Within r2SCAN+U, monoclinic Fe9O14 (P21/c) is found to have a mean atomic volume of 10.1 Å³ per atom.

Within r2SCAN+rVV10, trigonal HfInSbS5 (P3m1) is found to have a mean atomic volume of 24.4 Å³ per atom.

BaSrY2S5 (C2/m) was studied in DFT-r2SCAN, where its mean atomic volume equals 26.3 Å³ per atom.

Within r2SCAN+rVV10, tetragonal Mn4BaAs2Te2 (I4/mmm) is found to have a mean atomic volume of 25.3 Å³ per atom.

In experiments on LiCoPO4 (Pnma), the volume is 10.12 Å³/atom (298 K, diffraction). Within DFT-HSE06, olivine lithium cobalt(II) phosphate is found to have a mean atomic volume of 10.2 Å³ per atom.

Experiment gives NO2 (P21/c) a volume of 13.54 Å³/atom (228 K, diffraction). Within rev-vdW-DF2, monoclinic nitrogen(IV) oxide (NO2) (P21) is found to have a mean atomic volume of 13.0 Å³ per atom.

monoclinic Ti3AlTbCa3O12 (Pc) was studied in DFT-HSE06, where its mean atomic volume equals 10.8 Å³ per atom.

Within r2SCAN+rVV10, triclinic IrPtBr7 (P-1) is found to have a mean atomic volume of 27.0 Å³ per atom.